Calculated properties

With DFT-PBEsol, we obtain for Ge<sub>2</sub>Mn<sub>2</sub>Y [I4/mmm] a D(E) averaged from about 0.2 eV below to about 0.2 eV above E<sub>F</sub> of 0.572 states/eV per atom, a degree of spin polarisation around E<sub>F</sub> of -24.91 % and a highest spin moment of any atom of 2.005 Bohr magnetons. Measurements on it find an ordered moment of 2.23 μB (for Mn, 2 K, neutron powder diffraction).

With DFT-r2SCAN, we obtain for a (001) slab of copper(II) orthovanadate (about 12 Å thick, with sulfur in place of the outermost oxygen) a D(E) averaged from about 0.2 eV below to about 0.2 eV above E<sub>F</sub> of 0.412 states/eV per atom, a degree of spin polarisation around E<sub>F</sub> of -7.05 % and a highest spin moment of any atom of 0.609 Bohr magnetons.

Calculations on AgAlLa<sub>4</sub>Zn<sub>2</sub> [R-3m] with r2SCAN+SOC yield a D(E) averaged from about 0.2 eV below to about 0.2 eV above E<sub>F</sub> of 0.945 states/eV per atom.

With DFT-HSE06, we obtain for the (100) surface of Ti4MoIr3 [I4/mmm] (4.4 Å film) a D(E) averaged from about 0.2 eV below to about 0.2 eV above E<sub>F</sub> of 0.501 states/eV per atom.

Calculations on HfNbWC$_3$ [P3m1] with DFT-PBEsol yield a D(E) averaged from about 0.2 eV below to about 0.2 eV above E<sub>F</sub> of 0.335 states/eV per atom, a G<sub>VRH</sub> of 207.1 GPa, a VRH-averaged elastic modulus E of 510.3 GPa, an elastic stiffness coefficient c<sub>11</sub> of 573.6 GPa, an elastic stiffness coefficient c<sub>12</sub> of 157.3 GPa and an elastic stiffness coefficient c<sub>13</sub> of 214.4 GPa.

Calculations on HfZrN2 [C2/m] with DFT-r2SCAN yield a D(E) averaged from about 0.2 eV below to about 0.2 eV above E<sub>F</sub> of 0.242 states/eV per atom.

With r2SCAN+rVV10, we obtain for the (11-20) face of Ba<sub>2</sub>NiZn [R3m] (4.3 Å thick) a D(E) averaged from about 0.2 eV below to about 0.2 eV above E<sub>F</sub> of 0.502 states/eV per atom.

Calculations on the (100) face of Nb<sub>5</sub>Ta<sub>4</sub> [I4/mmm] (14.7 Å thick) with DFT-HSE06 yield a D(E) averaged from about 0.2 eV below to about 0.2 eV above E<sub>F</sub> of 0.819 states/eV per atom.

With DFT-PBEsol, we obtain for the (11-20) face of Al<sub>3</sub>NiPt [P3m1] (6.2 Å thick) a D(E) averaged from about 0.2 eV below to about 0.2 eV above E<sub>F</sub> of 0.475 states/eV per atom.

With r2SCAN+SOC, we obtain for C<sub>3</sub>SiTiW [P3m1] a D(E) averaged from about 0.2 eV below to about 0.2 eV above E<sub>F</sub> of 0.357 states/eV per atom.

Calculations on a (110) slab of CuNi<sub>2</sub>Sb (about 10 Å thick, with gold in place of the outermost copper) with DFT-HSE06 yield a D(E) averaged from about 0.2 eV below to about 0.2 eV above E<sub>F</sub> of 0.367 states/eV per atom.

Calculations on the (001) face of Co<sub>4</sub>InO<sub>8</sub> [F-43m] (8.1 Å thick) with DFT-PBEsol yield a D(E) averaged from about 0.2 eV below to about 0.2 eV above E<sub>F</sub> of 0.591 states/eV per atom, a degree of spin polarisation around E<sub>F</sub> of -71.67 % and a highest spin moment of any atom of 0.362 Bohr magnetons.

With TASK, we obtain for Al<sub>5</sub>Cu<sub>4</sub>Ni [P4/mmm] a D(E) averaged from about 0.2 eV below to about 0.2 eV above E<sub>F</sub> of 0.194 states/eV per atom.

With DFT-HSE06, we obtain for the (110) face of AgAlHfPd [F-43m] (9.1 Å thick) a D(E) averaged from about 0.2 eV below to about 0.2 eV above E<sub>F</sub> of 0.393 states/eV per atom.

With DFT-PBEsol, we obtain for the (110) surface of Co3Zn [P4/mmm] (5.3 Å film) a D(E) averaged from about 0.2 eV below to about 0.2 eV above E<sub>F</sub> of 1.289 states/eV per atom and a highest spin moment of any atom of 1.910 Bohr magnetons.

With MS-B86bl, we obtain for a (001) film of CaIn2Ir4Sn4 (about 14 Å thick (on the ordered crystal's own axes)) a D(E) averaged from about 0.2 eV below to about 0.2 eV above E<sub>F</sub> of 0.446 states/eV per atom.

Calculations on the (100) surface of RhAgTe4 [P2/m] (10.2 Å film) with MVS yield a D(E) averaged from about 0.2 eV below to about 0.2 eV above E<sub>F</sub> of 0.496 states/eV per atom.

With HSEsol, we obtain for the (11-20) surface of CaHg2 [P6/mmm] (4.9 Å film) (remark: doubtful) a D(E) averaged from about 0.2 eV below to about 0.2 eV above E<sub>F</sub> of 0.510 states/eV per atom.

Calculations on the (010) surface of TeSe [P212121] (13.1 Å film) with PBEsol+D3(BJ) (remark: doubtful) yield a D(E) averaged from about 0.2 eV below to about 0.2 eV above E<sub>F</sub> of 0.303 states/eV per atom.

With r2SCAN+rVV10, we obtain for the (100) surface of MnCu2Zn6 [C2/m] (10.5 Å film) (remark: not the ground state) a D(E) averaged from about 0.2 eV below to about 0.2 eV above E<sub>F</sub> of 0.382 states/eV per atom, a degree of spin polarisation around E<sub>F</sub> of -12.26 % and a highest spin moment of any atom of 3.800 Bohr magnetons.

Calculations on the (001) face of Ba<sub>3</sub>Pd<sub>4</sub>Zn<sub>4</sub> [I-43m] (7.9 Å thick) with r2SCAN+SOC yield a D(E) averaged from about 0.2 eV below to about 0.2 eV above E<sub>F</sub> of 0.475 states/eV per atom.

Calculations on NiSi2 [Fm-3m] with r2SCAN+rVV10 yield a D(E) averaged from about 0.2 eV below to about 0.2 eV above E<sub>F</sub> of 0.272 states/eV per atom and a Fermi velocity averaged over the Fermi surface of 6.595 10⁵ m/s.

With BEEF-vdW, we obtain for the (11-20) face of AgS<sub>6</sub>Ti<sub>3</sub> [R-3] (8.8 Å thick) a D(E) averaged from about 0.2 eV below to about 0.2 eV above E<sub>F</sub> of 0.452 states/eV per atom.

With DFT-r2SCAN, we obtain for a (001) slab of AlW (~12 Å thick ({100} of the parent cubic lattice), outermost Al replaced by Pt) a D(E) averaged from about 0.2 eV below to about 0.2 eV above E<sub>F</sub> of 0.625 states/eV per atom.

With r2SCAN+D4, we obtain for the (100) face of Ag<sub>2</sub>In [Pnma] (11.9 Å thick) (remark: doubtful) a D(E) averaged from about 0.2 eV below to about 0.2 eV above E<sub>F</sub> of 0.357 states/eV per atom.

With r2SCAN+SOC, we obtain for a 2D slab of BrClTh [P2<sub>1</sub>/m] (2-layer-thick film) a D(E) averaged from about 0.2 eV below to about 0.2 eV above E<sub>F</sub> of 0.422 states/eV per atom.

Calculations on a (110) film of Ti4CuZn (about 10 Å thick, with Au for the outermost Cu) with DFT-r2SCAN yield a D(E) averaged from about 0.2 eV below to about 0.2 eV above E<sub>F</sub> of 0.697 states/eV per atom, a degree of spin polarisation around E<sub>F</sub> of 11.32 % and a highest spin moment of any atom of 1.115 Bohr magnetons.

Calculations on the (10-10) face of Al<sub>3</sub>Nb<sub>2</sub>Zn [P6<sub>3</sub>/mmc] (4.4 Å thick) with r2SCAN+SOC yield a D(E) averaged from about 0.2 eV below to about 0.2 eV above E<sub>F</sub> of 0.939 states/eV per atom.

With rVV10+SOC, we obtain for the (100) face of BaGa [I4/mmm] (11.0 Å thick) (remark: doubtful) a D(E) averaged from about 0.2 eV below to about 0.2 eV above E<sub>F</sub> of 1.039 states/eV per atom.

With r2SCAN+rVV10, we obtain for ZrTi2V2N5 [I4/mmm] a D(E) averaged from about 0.2 eV below to about 0.2 eV above E<sub>F</sub> of 0.553 states/eV per atom.

Calculations on the (110) face of Cu<sub>2</sub>GaY<sub>2</sub> [Cmmm] (7.7 Å thick) with optPBE-vdW yield a D(E) averaged from about 0.2 eV below to about 0.2 eV above E<sub>F</sub> of 0.746 states/eV per atom.

Calculations on the (10-10) face of AlNi<sub>3</sub>Ta<sub>2</sub> [P6<sub>3</sub>/mmc] (12.6 Å thick) with DFT-r2SCAN yield a D(E) averaged from about 0.2 eV below to about 0.2 eV above E<sub>F</sub> of 1.226 states/eV per atom.